First-principles data

When unstrained Cu2ZnGeSe4 (I-4) is measured, the band gap is 1.38 eV (powder, diffuse reflectance).
Q: What does HISS give for stannite Cu2ZnGeSe4 (I-42m) (+2% biaxial strain in the (001) plane)?
A: The calculated band gap is 1.33 eV.

Q: What does HSE06 give for Zn$_3$PdN (Pm-3m, #221) (on the lattice of PdCu3N)?
A: The calculated band gap is 0.00 eV.

Task: estimate the HSE12 result for Ga$_2$AsBi (R3m, #160) (on the lattice of Ga2AsSb).
Answer: calculated band gap 0.00 eV

In the lab, PdIn (Pm-3m) shows a band gap of 0 eV (B2, a metal, no gap).
Task: estimate the HSE06 result for B2 PdIn.
Answer: calculated band gap 0.00 eV

Task: estimate the LDA result for GaAl$_3$InCuO$_8$ (R3m, #160) (-1.5% biaxial strain in the (0001) plane) (remark: doubtful: the gap is so narrow that the bands may be crossed or inverted).
Answer: calculated band gap 0.09 eV

In experiments on unstrained CdSnAs2 (chalcopyrite, I-42d), the band gap is 0.26 eV (298 K).
Task: estimate the HSE06 result for chalcopyrite cadmium tin arsenide (I-42d, #122) (-1.5% biaxial strain in the (100) plane, other dimensions held).
Answer: calculated band gap 0.40 eV

Task: estimate the r2SCAN result for Ga$_2$BP$_3$ (P3m1, #156) (+1.2% uniaxial strain along [0001]).
Answer: calculated band gap 1.10 eV

Task: estimate the HSE06 result for CuRhScSi (F-43m, #216).
Answer: calculated band gap 0.00 eV

Q: What does B1WC give for SnZrHfSe$_6$ (P312, #149) (-1% biaxial strain in the (0001) plane)?
A: The calculated band gap is 0.71 eV.

Task: estimate the DD-r2SCANH result for GaTlMg$_2$Li$_2$O$_6$ (C2, #5) (-0.75% biaxial strain in the (001) plane).
Answer: calculated band gap 4.27 eV

Task: estimate the PBEsol result for Ga$_3$InP$_3$As (Amm2, #38) (+1% uniaxial strain along [001], other dimensions held).
Answer: calculated band gap 0.77 eV

In experiments on SnO2 (phase not stated), the band gap is 3.6 eV (bulk, approximate).
Q: What does HSE06 give for tin dioxide (Ibam, #72)?
A: The calculated band gap is 3.22 eV.

Task: estimate the BEEF-vdW result for SnInAg$_2$Sb$_2$ (R3m, #160) (-1.5% uniaxial strain along [0001]).
Answer: calculated band gap 0.00 eV

Q: What does optB88-vdW give for In5NAs3Sb (R3m) (at 2 GPa)?
A: The calculated band gap is 0.00 eV.

Q: What does DD-RSH-CAM give for ZrTeHBr (R3m, #160) (on the lattice of ZrTeHI)?
A: The calculated band gap is 2.37 eV.

Task: estimate the HSE03 result for MgMnCo2 (P4/mmm) (remark: doubtful: it relaxed to a cell whose proportions differ from the given one's by over 8%).
Answer: calculated band gap 0.00 eV